First-principles data

## LuCoMnO4 (space group #160)
PET-OMat-S (machine-learned potential) results
V/N: 12 Å3/atom

## SiGe (space group #51)
GGA-PBEsol results
V/N: 21 Å3/atom

## NaLuS2 (space group R-3m), +1.5% uniaxial strain along [1-100]
PET-MAD-S 1.6+D3(BJ) (machine-learned potential) results
V/N: 21 Å3/atom
measured: unstrained NaLuS2 (R-3m): volume = 21.69 Å³/atom (300 K, diffraction)

## Cs2LiVS4 (space group #70), ε_[010] = +1.2%, uniaxial
GGA-PBEsol results
V/N: 30 Å3/atom
measured: unstrained Cs2LiVS4 (Fddd): volume = 29.98 Å³/atom (diffraction)

## CsAuBr2Cl (space group Cm), +1% biaxial strain in the (100) plane
GGA-PBEsol results
V/N: 32 Å3/atom

## MnFe2Ni9 (space group #65), +0.8% (001) biaxial strain
GGA-PBEsol results
V/N: 11 Å3/atom

## Ni3Ag3Sn2 (space group #25)
MACE-MPA-0 (machine-learned potential) results
V/N: 16 Å3/atom

## Zr4C3N (space group #221)
PET-MAD-S 1.6 (machine-learned potential) results
V/N: 13 Å3/atom